DFT results

Q: What does HSE06 give for KMg4P3 in R-3m?
A: The calculated E_g^dir is 2.16 eV.

Task: estimate the the study of a defect (r²SCAN, against HSE06's band edges) result for H_i in LiCuZnTe2 in P-4m2.
Answer: formation energy of the defect with the Fermi level at mid-gap, under growth conditions that favour it 1.64 eV

Q: What does r2SCAN give for CsCl-type cobalt monosilicide in Pm-3m?
A: The modulus of rigidity (G) is 92 GPa and the Young's modulus (Y) is 242 GPa.

Task: estimate the PBE0 result for Sr23HgZr4O32 in Amm2 (remark: without LO-TO splitting).
Answer: highest optical phonon frequency at Γ 624 cm-1

Q: What does r2SCAN give for BaMgHfSe4(013) surface in Pnma?
A: The surface energy is 0.48 J m⁻².

Q: What does LDA give for LaThNiN in Cmcm?
A: The bulk modulus is 110 GPa.

Task: estimate the r2SCAN result for Ti3PbC2 in P63/mmc.
Answer: net spin moment 0.00 μB/atom

Q: What does r2SCAN give for Heusler Pd2HfAl in Fm-3m?
A: The modulus of rigidity (G) is 22 GPa and the Young's modulus (Y) is 62 GPa.

Q: What does r²SCAN+rVV10 give for TlCdO(OH)2F(101) surface in P2_1 (remark: about 1.0 eV more on a face of like energy)?
A: The IE (semilocal DFT) is 6.31 eV and the E_vac − E_CBM (semilocal DFT) is 5.07 eV.

Task: estimate the a fit to the RPA's screening (on r²SCAN's bands) result for KNaAgSeCl in Cmc2_1.
Answer: range-separation parameter 1.14 Å⁻¹

Task: estimate the r2SCAN result for the (10-1) surface of BaCu2ThS4 in C2/m.
Answer: surface energy 0.39 J m⁻²

In the lab, SbSiTe3 (R-3) shows a band gap of 0.6 eV (powder, optical absorption edge).
Task: estimate the HSE06 result for SbSiTe3 in R-3.
Answer: calculated E_g^dir 0.98 eV and calculated SOC-corrected band gap 0.71 eV